ordered AlP0.25As0.25Sb0.5 in R3m by PBE+D3(BJ) → calculated min. direct gap 0.602 eV
zinc blende Si0.5Ge0.5 in F-43m by HSE06 hybrid DFT → calculated min. direct gap 2.211 eV
Pb2SnTiO6 in P4/mmm by PBE0 → calculated min. direct gap 3.749 eV
Sn3MgO4, sheet, +1.5% biaxial strain in its plane by HSE06 hybrid DFT → calculated min. direct gap 3.563 eV
ilmenite-type MnGeO3, at p = 5 GPa by LAK → calculated min. direct gap 2.480 eV
ZnO, +1.5% (0001) biaxial strain, out-of-plane dimension fixed by HSE06@PBE → calculated min. direct gap 2.522 eV [experiment: unstrained ZnO (wurtzite, P63mc): band gap = 3.4 eV (300 K)]
AgBaF3 in Pm-3m by GGA-PBE → calculated min. direct gap 2.142 eV
Y3In3AlGaN8 in Cm, +2.4% axial strain in the [001] direction by DFT-LDA → calculated min. direct gap 1.227 eV
Ca3PbF8 in Cmmm by GGA-PBE → calculated min. direct gap 5.131 eV
AlGa5N6 in Cm by GGA-PBE → calculated min. direct gap 2.052 eV
AlN in Fm-3m, biaxial ε∥ = -1%, (111) plane by GW (G₀W₀@PBE) → calculated min. direct gap 7.409 eV [experiment: AlN (F-43m): smallest direct gap = 5.93 eV (film, spectroscopic ellipsometry)]
BaSeO4 in F-43m, at p = 2.5 GPa by HSE06@PBE → calculated min. direct gap 5.315 eV
CsTlClBr in P4mm by GW (G₀W₀@LDA) → calculated min. direct gap 4.853 eV
Cu3TeS3Cl in R3m, [1-100]–[11-20] shear strain: +3% by WC → calculated min. direct gap 0.698 eV
CSi2O6 in C222 by GW (G₀W₀@PBE) → calculated min. direct gap 8.972 eV
MgCd3S2Se2 in P3m1, on the lattice of MgZn3S2Se2 by HSE06@PBE → calculated min. direct gap 2.164 eV
cubic double perovskite Ba2CaMoO6, +3% (001) biaxial strain, out-of-plane dimension fixed by GGA-PBE → calculated min. direct gap 2.081 eV
LaYO3 in P3m1 by GGA-PBE → calculated min. direct gap 4.427 eV
InAlS3 in R3c, biaxial ε∥ = +2%, (0001) plane by WC → calculated min. direct gap 1.532 eV
Ca3ZnO4 in Pm-3m by HSE06 hybrid DFT → calculated min. direct gap 2.442 eV
HfZrO4 in Pc by LDA+U → calculated min. direct gap 3.999 eV
NaAgCl2 in P4/mmm, biaxial ε∥ = +2.4%, (110) plane by PBE0@PBE → calculated min. direct gap 5.494 eV
orthorhombic tridymite (SiO2) in C222_1 by GGA-PBE → calculated min. direct gap 6.855 eV [experiment: SiO2 (P42/mnm): optical gap = 8.75 eV (single crystal, 290 K, optical absorption threshold)]
HfSiO4 in I-4m2 by mBJ → calculated min. direct gap 5.530 eV
Sr2H2ClBr in P4mm, +4.5% shear strain between [110] and [001] by HSE06 hybrid DFT → calculated min. direct gap 4.963 eV
WMoS2Te2 in P3m1 by HSE06@PBE → calculated min. direct gap 1.916 eV
ZrS2 in P-3m1 by GW (G₀W₀@PBEsol) → calculated min. direct gap 2.373 eV
BaAgAs in P63/mmc by HSEsol → calculated min. direct gap 0.561 eV
NaSi2N3 in Cmc2_1, [100]–[001] shear strain: +3.38% by r2SCAN meta-GGA → calculated min. direct gap 4.869 eV
ordered In0.25Ga0.25Al0.5N in Cm by HSE06@PBE → calculated min. direct gap 2.728 eV
In4AlGaSe3S3 in Cm by HSE06@PBE → calculated min. direct gap 2.088 eV
ε-FeSi in P213, at 2 GPa by AM05 (remark: doubtful: the gap is so narrow that the bands may be crossed or inverted) → calculated min. direct gap 0.147 eV [experiment: FeSi (P213) at ambient pressure: smallest direct gap = 0.08 eV (single crystal, 4.2 K, infrared reflectivity and THz spectroscopy)]